DFT results

Task: estimate the PBEsol result for tetragonal SnCdS2 (tin cadmium sulfide) in P4/mmm, tetragonal.
Answer: volume per atom 21.6 Å³/atom

Task: estimate the SevenNet-l3i5 (machine-learned potential) result for Ca4FeTaO8 in Cmmm.
Answer: volume per atom 13.3 Å³/atom

Q: What does MACE-MPA-0 (machine-learned potential) give for rutile GeO2 (+1% [100] uniaxial strain)?
A: The volume per atom is 9.8 Å³/atom.
Experiment gives unstrained GeO2 (P42/mnm) a volume of 9.23 Å³/atom (diffraction).

Q: What does PET-OMat-S (machine-learned potential) give for hexagonal TaCrMo2N4 (tantalum chromium molybdenum nitride) in P-6m2, hexagonal (-0.75% [11-20] uniaxial strain)?
A: The volume per atom is 9.8 Å³/atom.

Task: estimate the PET-OMat-S (machine-learned potential) result for monoclinic Si3Ge5 in Cm, monoclinic (+1.5% (001) biaxial strain).
Answer: volume per atom 22.9 Å³/atom

Task: estimate the rigid-ion Morse (force field) result for rhombohedral Mg3ZnO4 (magnesium zinc oxide) in R-3m, rhombohedral (external pressure of 6 GPa).
Answer: volume per atom 9.1 Å³/atom

Task: estimate the PBEsol result for cubic intermetallic TaNbCo4 in F-43m, cubic (ISPIN = 1).
Answer: volume per atom 12.2 Å³/atom

Task: estimate the PBE result for trigonal intermetallic Al2Ru in P-3m1, trigonal.
Answer: volume per atom 15.1 Å³/atom

Q: What does r²SCAN give for tetragonal ZnPtSeTe in P4/mmm, tetragonal (+1.2% [110] uniaxial strain)?
A: The volume per atom is 20.5 Å³/atom.

Q: What does r²SCAN give for orthorhombic intermetallic Nb2CuAl in Pmmm, orthorhombic (-0.5% (001) biaxial strain)?
A: The volume per atom is 15.7 Å³/atom.

Task: estimate the MACE-MPA-0 (machine-learned potential) result for rock-salt GeSe (external pressure of 1.5 GPa).
Answer: volume per atom 22.2 Å³/atom
Measurements on GeSe (Pnma) at ambient pressure find a volume of 22.57 Å³/atom (diffraction).

Q: What does PBEsol give for defect chalcopyrite Ga2HgS4 in I-4, tetragonal (+1% [001] uniaxial strain)?
A: The volume per atom is 22.2 Å³/atom.
Experiment gives unstrained Ga2HgS4 (I-4) a volume of 22.21 Å³/atom (diffraction).

Q: What does AM05 give for tetragonal intermetallic NiRu2Zn in P4/mmm, tetragonal?
A: The volume per atom is 12.5 Å³/atom.

Q: What does PBEsol give for tetragonal intermetallic Ti2PdZn in P4/mmm, tetragonal (+2% (001) biaxial strain)?
A: The volume per atom is 15.2 Å³/atom.

Task: estimate the PBEsol result for monoclinic Mg4SeTe3 in Cm, monoclinic (-1.5% (001) biaxial strain).
Answer: volume per atom 31.3 Å³/atom

Task: estimate the PBE result for monoclinic Zr2TiPdSi4 (zirconium titanium palladium silicide) in Pm, monoclinic (-2.4% (001) biaxial strain).
Answer: volume per atom 16.5 Å³/atom